crystal	symmetry	system	functional	remark	mean atomic volume [Å³ per atom]	measured
ordered TaMo0.75W0.25	No. 123	-	r²SCAN	-	17	-
Al6AsP5	No. 8	+1% axial strain in the [001] direction	PET-MAD-S 1.6 (machine-learned potential)	-	21	-
FeCoPt	Pnma	-	PBEsol	-	12	-
PbPd6Bi	No. 123	-	HSE06	-	17	-
Cs2ScBr5	No. 123	-	HSE12s	-	42	-
GeBi2Te4	No. 166	(10-10) plane strained biaxially by +2%	rVV10	-	35	unstrained GeBi2Te4 (R-3m): volume = 29.61 Å³/atom (diffraction)
Rb3CrS4	I-43m	-	N12	-	31	-
Cu2In3Bi	No. 42	-	PET-OMat-S (machine-learned potential)	-	22	-
PtIrGeSi	No. 6	-	PBEsol	-	15	-
Cr4Ge2CN	No. 164	FM ordering	PBEsol	-	11	-
CsGaTe2	No. 40	-	PBEsol	doubtful: two programs disagree under PBEsol	45	CsGaTe2 (C2/c): volume = 38.40 Å³/atom (diffraction)
TaZnPd6	No. 187	-	PBEsol	-	15	-